First-principles data

| crystal | space group | theory | remark | E_form [eV per atom] | experiment |
|---|---|---|---|---|---|
| YZrAs2 | R-3m | r²SCAN+SOC | - | -1.57 | - |
| YInSSe | R3m | PET-OMat-S (machine-learned potential) | - | -1.36 | - |
| cesium mercury sulfide (Cs₂HgS₂) | I4/mmm | r2SCAN | - | -1.03 | - |
| Mg-La-Ag compound MgLaAg₂ | R-3m | mBEEF | - | -0.36 | - |
| CaCu₂SiSe₄ | I-42m | r2SCAN | - | -0.80 | - |
| bismuth indium selenide (BiInSe₂) | R3m | HSE06 | - | -0.37 | - |
| CsBiSTe | R3m | PBEsol | - | -0.71 | - |
| In2Ga2AsP2Sb | P2 | rVV10 | doubtful: it includes the strain energy of another functional's geometry | -0.17 | - |
| cadmium orthosilicate | Pbam | SevenNet-0 (machine-learned potential) | - | -1.66 | - |
| beryllium mercury zinc telluride (BeHgZn₂Te₄) | P-4m2 | PBEsol | - | -0.29 | - |
| Sc-Ag-Al compound ScAg₂Al₃ | P6/mmm | AM05 | doubtful: it includes the strain energy of another functional's geometry | -0.23 | - |
| In₃AsSb₂ | P-3m1 | OFR2 | - | -0.07 | - |
| Ca₂Cu₂SiGe | P-6m2 | r2SCAN | doubtful: it relaxed to a cell whose proportions differ from the given one's by over 8% | -0.45 | - |
| vanadium molybdenum nitride (VMo₃N₄) | P-3m1 | MACE-MPA-0 (machine-learned potential) | - | -0.57 | - |
| Ti-Mo compound TiMo₄ | R-3m | PET-OMat-S (machine-learned potential) | - | -0.13 | - |
| Ta2Ru3In | P4/mmm | PET-MAD-S 1.6 (machine-learned potential) | - | -0.41 | - |
| calcium gold arsenide (CaAuAs) | I4₁md | mBEEF | - | -0.98 | - |
| Ni2In3 | P-3m1 | HSE06 | - | -0.26 | formation enthalpy = -103.6 kJ/mol (298.15 K, experimental value quoted from Schmid) |
| Ag2InAlO4 | P-3m1 | LAK | doubtful: it includes the strain energy of another functional's geometry | -1.72 | - |
| Au2SbCuIn2 | P-4m2 | HSE06 | - | -0.07 | - |
| zirconium titanium molybdenum sulfide (ZrTiMo₂S₈) | Cm | r²SCAN+D3(BJ) | - | -1.20 | - |
| YSc3Ag4 | Im-3m | PBEsol | - | -0.29 | - |
| Sc₂GeS₄ | R-3m | LDA | doubtful: it includes the strain energy of another functional's geometry | -0.87 | - |
| MgCd5Se4Te2 | P3m1 | PET-OMat-S (machine-learned potential) | - | -0.65 | - |
| cesium lead fluoride (CsPb₂F₅) | I4/mmm | r2SCAN | - | -2.64 | - |
| Ag2HfBr6 | P-31m | PET-OMAD-S+D3(BJ) (machine-learned potential) | - | -1.10 | - |
| Ge₂Se₃ | R-3 | LDA | doubtful: it includes the strain energy of another functional's geometry | -0.08 | - |
| Cd2Zn3Te5 | I-4m2 | LDA | - | -0.22 | - |
| Ta-Hg compound Ta₅Hg | P4/mmm | PBEsol | - | 0.18 | - |
| Ba₄GeP | P4/mmm | r2SCAN | - | -0.82 | - |
| WAl5 | P6322 | r2SCAN | - | -0.18 | - |
| CaMgSn | P4/nmm | LDA | - | -0.61 | - |